Zn₂SeTe in P3m1 was studied in PET-OMat-S+D3(BJ) (machine-learned potential), where its volume per atom equals 25 Å^3/atom. Within PET-OMat-S (machine-learned potential), IrCoGe₂ in P2₁ is found to have a volume per atom of 14 Å^3/atom. titanium (Ti) in Im3̄m was studied in PBE, where its volume per atom equals 17 Å^3/atom. As measured, it has a volume of 17.68 Å³/atom (298 K, diffraction). Zn₃SeTe₂ in Imm2 was studied in PET-OMat-S (machine-learned potential), where its volume per atom equals 27 Å^3/atom. Within WC, Co₂Ni₂GeSi₃ in Pm (+0.8% (001) biaxial strain) is found to have a volume per atom of 12 Å^3/atom. zinc monoselenide (ZnSe) (-4.5% (001) biaxial strain) was studied in PBE, where its volume per atom equals 23 Å^3/atom. In experiments on unstrained ZnSe (F-43m), the volume is 22.55 Å³/atom (diffraction). Within PET-OMat-S (machine-learned potential), Sr₂TiNbO₆ in P4/mmm is found to have a volume per atom of 13 Å^3/atom. Within PET-OMAD-S (machine-learned potential), V₁₀Sn₃Si₃ in P6̄2m (-3.6% (101̄0) biaxial strain) is found to have a volume per atom of 14 Å^3/atom. RuCo in P3m1 (-1% biaxial strain in the (0001) plane) was studied in r2SCAN (remark: doubtful), where its volume per atom equals 12 Å^3/atom. Ge₃SO₆ in P2₁/m was studied in rev-vdW-DF2, where its volume per atom equals 14 Å^3/atom. dhcp aluminium was studied in PET-OMat-S (machine-learned potential), where its volume per atom equals 16 Å^3/atom. In the lab, Al (Fm-3m) shows a volume of 16.41 Å³/atom (diffraction). NaLiNb₂O₆ in R3 was studied in PBEsol, where its volume per atom equals 11 Å^3/atom.